First-principles data

[DFT (PBEsol)] silicon dioxide in No. 20: calculated direct band gap = 5.718 eV [lab value: SiO2 (P42/mnm): optical gap = 8.75 eV (single crystal, 290 K, optical absorption threshold)]
[GW (G0W0@PBE)] 1T-HfS2 in P-3m1: calculated direct band gap = 2.759 eV
[DFT (PBE)] zinc-blende cadmium(II) sulfide, external pressure of 4 GPa: calculated direct band gap = 1.113 eV [lab value: CdS (β, zincblende, F-43m) at ambient pressure: band gap = 2.5 eV]
[PBEsol+U] ZrHf2SiO8 in No. 119: calculated direct band gap = 4.105 eV